Calculated properties

With PBEsol, we obtain for tetragonal Fe2B (iron hemiboride) in #140 ((001)-plane biaxial strain: -1.2%) a net magnetic moment μ of 1.06 μB per atom. As measured, unstrained Fe2B (Al2Cu type, I4/mcm) has a saturation moment per atom of 1.28 μB (bulk magnetic measurements).
With HSE06, we obtain for YBi in Pm-3m (on the lattice of ScBi) a N(E) within ~0.2 eV of EF of 0.627 states/eV per atom.
Calculations on tetragonal CuSnSb2 in #122 (at a pressure of 3 GPa) with WC yield an average volume per atom of 28.2 Å³ per atom.
Calculations on EuCu2Si2 in I4/mmm (at 16 GPa) with PBEsol yield a net magnetic moment μ of 1.32 μB per atom.
Calculations on rhombohedral CaAsO3 in #148 with r2SCAN+D3(BJ) (remark: doubtful) yield a reciprocal of the direction-averaged inverse hole effective mass of 0.984 mₑ.
With HSE06@PBE, we obtain for trigonal LaLuO3 (lanthanum lutetium oxide) in #156 (+1.5% strain applied along the [11-20] axis) a calculated lowest direct band-gap energy E_dir of 6.263 eV. When LaLuO3 (Pnma) is measured, the optical gap is 5.6 eV (at an unstated temperature, on a single crystal).
With r2SCAN, we obtain for tetragonal TiNi2Ga in #123 ((001)-plane biaxial strain: +1.6%) a N(E) within ~0.2 eV of EF of 0.779 states/eV per atom, an average Fermi velocity of 2.537 10⁵ m/s, an energy difference ΔE with respect to the unstrained lattice of 4.600 meV atom⁻¹ and a half-trace of the in-plane stress tensor (compression negative) of 3.624 GPa.
Calculations on orthorhombic YScO3 (yttrium orthoscandate) in #62 (+1.5% strain applied along the [100] axis) with PBEsol yield a median of the energy distribution of optical transitions of 8.097 eV, an energy difference ΔE with respect to the unstrained lattice of 2.087 meV atom⁻¹ and a longitudinal stress in uniaxial tension (+) or compression (−) of 3.877 GPa.